First-principles data

According to DFT (LDA), rock-salt InAs in Fm-3m has a volume of 22.4 Å³/atom. In experiments on InAs (F-43m), the volume is 27.79 Å³/atom (diffraction).
According to PET-MAD-S 1.6 (machine-learned potential), S2Sb2Te in I4/mmm (pressure: 6 GPa) has a volume of 23.3 Å³/atom.
At the PET-OMat-S (machine-learned potential) level, AgK5Se3 in P-62m (+1.5% (0001) biaxial strain) shows a volume of 38.9 Å³/atom.
According to PET-OMAD-S (machine-learned potential), MoZrS4 in Cmmm has a volume of 20.2 Å³/atom.
According to DFT-PBEsol, Cd4SSeTe2 in Pm (pressure: 1 GPa) has a volume of 29.5 Å³/atom.
At the DFT-PBE level, CdMgO4Zn2 in Pm (uniaxial strain ∥ [010]: +1.2%) shows a volume of 13.5 Å³/atom.
According to PET-OMAD-S (machine-learned potential), CSn in P63mc has a volume of 15.9 Å³/atom.
At the DFT-PBEsol level, N3Ti2Zr in P-3m1 (-1.5% (0001) biaxial strain) shows a volume of 10.0 Å³/atom.
At the r2SCAN+rVV10 level, GePbSe3 in P3m1 (+3% (0001) biaxial strain) (remark: doubtful: it relaxed to a cell whose proportions differ from the given one's by over 8%) shows a volume of 25.4 Å³/atom.
At the MACE-MPA-0 (machine-learned potential) level, GeMgNP in P3m1 shows a volume of 16.7 Å³/atom.
At the DFT-PBEsol level, Sr2NbTiO6 in P4/mmm shows a volume of 12.4 Å³/atom.
At the PET-OMAD-S+D3(BJ) (machine-learned potential) level, Al2As6In5Sb in Imm2 shows a volume of 26.6 Å³/atom.
According to DFT-r2SCAN, Al3C5Ti3 in P63/mmc has a volume of 10.6 Å³/atom.
According to PET-OMat-S (machine-learned potential), NSiTaZr in R3m (remark: doubtful: it relaxed to a cell whose proportions differ from the given one's by over 8%) has a volume of 14.7 Å³/atom.
At the DFT-PBE level, C2HfTa in R-3m shows a volume of 11.8 Å³/atom.
At the CHGNet 0.3.0 (machine-learned potential) level, 8H-CSi (-0.75% (0001) biaxial strain) shows a volume of 10.4 Å³/atom. Experimentally, unstrained CSi (8-layer polytype, P63mc) has a volume of 10.34 Å³/atom (diffraction).
At the DFT-PBE level, CNTaTi in P4/mmm shows a volume of 10.5 Å³/atom.
At the PET-OMAD-S (machine-learned potential) level, Ga4PAs3 in R3m (-4.5% uniaxial strain along [0001]) shows a volume of 21.5 Å³/atom.
According to DFT (LDA), ordered Zr0.75Ti0.25N in P4/mmm has a volume of 11.0 Å³/atom.
According to DFT-PBEsol, Ag4Cl3Br in P4/mmm has a volume of 19.2 Å³/atom.
At the MACE-MPA-0 (machine-learned potential) level, Pb5STe4 in I4/mmm shows a volume of 33.9 Å³/atom.
At the DFT-PBEsol level, zincblende MgS shows a volume of 22.5 Å³/atom. In experiments on MgS (Fm-3m), the volume is 17.61 Å³/atom (diffraction).
At the DFT-PBE level, AgF5Li4 in R-3m shows a volume of 9.6 Å³/atom.
According to EAM (force field), Co3Fe4Pd in P4/mmm (remark: doubtful: it relaxed to a cell whose proportions differ from the given one's by over 8%) has a volume of 11.8 Å³/atom.